cubic PtGe in P2<sub>1</sub>3 | PET-OMat-S (machine-learned potential) (remark: without LO-TO splitting) | highest-frequency Γ mode without LO–TO splitting 171 1/cm
rhombohedral Pd<sub>4</sub>GeSi<sub>3</sub> in R3 | PET-OMat-S (machine-learned potential) (remark: without LO-TO splitting) | highest-frequency Γ mode without LO–TO splitting 256 1/cm
CaF2-type PtAl<sub>2</sub>, +1% biaxial strain in the (001) plane | DFT (PBEsol) (remark: without LO-TO splitting) | highest-frequency Γ mode without LO–TO splitting 308 1/cm
zinc-blende InP in F-43m, +2% biaxial strain in the (001) plane | DFT (PBE) (remark: without LO-TO splitting) | highest-frequency Γ mode without LO–TO splitting 278 1/cm [lab value: unstrained InP (zinc blende, F-43m): highest zone-centre phonon = 302 cm⁻¹ (confocal micro-Raman)]